LDA predicts that rhombohedral RbCuF$_6$ (#166) (remark: doubtful) has an average electron effective mass of 3.42 m_e.
PBEsol gives orthorhombic VCoGe (#62) a near-Fermi-level density of states (DOS, window half-width ≈ 0.4 eV) of 0.915 states/eV per atom.
r²SCAN+D3(BJ) predicts that monoclinic C$_{12}$H$_{12}$S$_4$ (#14) (pressurized to 3 GPa) has a V/N of 9 Å³ per atom. Experiment gives C12H12S4 (P21/c) at ambient pressure a volume of 10.66 Å³/atom (296 K, diffraction).
r²SCAN predicts that Sc2SbSe (R-3m) (on the lattice of Sc2SbTe) has a mean nearest-neighbor separation of 2.934 Å and a ⟨d$_{NN}$⟩ (Se site, 6-fold coordination) of 2.919 Å.
HSE06 predicts that Au2AgPd7Sn2 (Cm) has a calculated E$_{gap}$ of 0.0 eV.
optB86b-vdW predicts that tetragonal ZrTi$_2$Zn$_3$ (#123) has a calculated E$_{gap}$ of 0.0 eV.
PET-OMat-S (machine-learned potential) gives tetragonal TaMnPd$_6$ (#123) (remark: without LO-TO splitting) an ω$_{max}$(Γ) of 206 cm^-1.
r²SCAN+rVV10 predicts that rhombohedral Cr$_2$SSe$_2$ (#166) (remark: doubtful: the gap is so narrow that the bands may be inverted) has a hole conductivity effective mass (directional harmonic mean) of 0.505 m_e.
PET-OMat-S (machine-learned potential) gives tetragonal Zr$_2$FeIn (#123) a V/N of 19 Å³ per atom.
PET-OMat-S+D3(BJ) (machine-learned potential) gives CdS (R3m) (+3% uniaxial strain along [1-100], other dimensions held) an energy relative to the unstrained structure of 5.699 meV atom⁻¹ and a stress along the uniaxial loading direction (positive for tension) of 2.373 GPa.
r²SCAN predicts that tetragonal SrPt$_2$GaAl (#119) has a near-Fermi-level density of states (DOS, window half-width ≈ 0.2 eV) of 0.439 states/eV per atom.
PBEsol gives CoCuAs (P4/nmm) a V/N of 13 Å³ per atom.
rev-vdW-DF2 predicts that orthorhombic Ru$_5$CuAl$_6$ (#65) has a near-Fermi-level density of states (DOS, window half-width ≈ 0.4 eV) of 0.569 states/eV per atom.
HISS gives rhombohedral Ag$_3$Mn$_3$VS$_8$ (#166) (-0.75% equibiaxial strain in (0001)) a near-Fermi-level density of states (DOS, window half-width ≈ 0.4 eV) of 0.105 states/eV per atom, a spin polarization ratio near the Fermi energy of 99.91 %, a max. atomic spin moment m$_s$ of 4.190 μ_B, an energy relative to the unstrained structure of 0.579 meV atom⁻¹ and a ⟨σ$_∥$⟩ (tension positive) of -0.709 GPa.
r²SCAN+D3(BJ) gives monoclinic Ge$_2$SnSSe$_5$ (#8) a volumetric mass density of 5.404 g/cm³, a mean nearest-neighbor separation of 2.519 Å, a cell length a of 6.318 Å, a unit-cell edge length b of 10.91 Å, a c of 6.159 Å and a lattice parameter β (conventional cell) of 90.68 °.
GW (G₀W₀@PBEsol) predicts that tetragonal Rb$_3$NbO$_4$ (#121) (+3% equibiaxial strain in (100)) has a calculated E$_g$^dir of 4.987 eV.
PBEsol gives trigonal Pd$_2$AuAgSn$_4$ (#164) (uniaxial strain ε = +0.5% along [0001]) a V/N of 21 Å³ per atom.
PET-MAD-S 1.6 (machine-learned potential) predicts that trigonal Sr$_6$Pt$_2$Au (#162) (-2.4% equibiaxial strain in (0001)) has a V/N of 38 Å³ per atom.
PBEsol gives monoclinic Cu$_2$SiS$_3$ (#8) a ΔE$_f$ of -0.4 eV/atom.
PBEsol predicts that monoclinic Pd$_2$Cu$_2$Ag$_3$ (#8) has a V/N of 15 Å³ per atom.
PBEsol predicts that cubic IrCoZnGa (#216) has a V/N of 13 Å³ per atom.
SevenNet-l3i5 (machine-learned potential) predicts that CsBH2F2 (P-4m2) (Pmm2 order with 67% unlike pairs) has a V/N of 19 Å³ per atom.
r²SCAN gives tetragonal CaRuFeP$_2$ (#119) (with the lattice vectors of SrRuFeP$_2$) a near-Fermi-level density of states (DOS, window half-width ≈ 0.2 eV) of 0.463 states/eV per atom.
r²SCAN+D3(BJ) gives trigonal TiPt$_2$Se$_3$Te$_3$ (#157) (-1.2% equibiaxial strain in (0001)) a lattice strain perpendicular to the (0001) planes of 2.388 %.
PET-OMat-S (machine-learned potential) predicts that SrCaIr3Rh (R-3m) (R-3m order with 25% unlike pairs) has a V/N of 19 Å³ per atom.
PBEsol+SOC gives cubic Rh$_2$CuGe (#225) a V/N of 13 Å³ per atom.
PET-MAD-S 1.6 (machine-learned potential) gives cubic Fr$_2$PtF$_6$ (#225) a bulk modulus B of 28 GPa.
HSE06 gives rhombohedral Cs$_4$CdAs$_2$ (#166) a calculated E$_{gap}$ of 1.1 eV.
PBEsol predicts that spinel MgV$_2$O$_4$ (#227) (remark: not the ground state) has a bulk modulus B of 175 GPa.
r²SCAN gives FeSn5 (I4/mcm) a mean nearest-neighbor separation of 2.924 Å, a cell length a of 7.210 Å, a c of 11.21 Å and a mean first-shell distance ⟨R⟩ for the Sn site of 3.116 Å.
r²SCAN gives tetragonal La$_2$RhNiB$_2$N$_2$ (#115) a near-Fermi-level density of states (DOS, window half-width ≈ 0.2 eV) of 0.282 states/eV per atom, a Voigt–Reuss–Hill shear modulus of 76.18 GPa, a polycrystalline Young's modulus (Hill) of 198.6 GPa, a single-crystal elastic constant C11 of 245.1 GPa, a single-crystal elastic constant C12 of 127.1 GPa and a single-crystal elastic constant C13 of 124.5 GPa.
r²SCAN predicts that monoclinic Ti$_5$Pt (#12) (with the lattice vectors of V$_5$Pt) has a θ$_D$ from elastic constants of 287.8 K.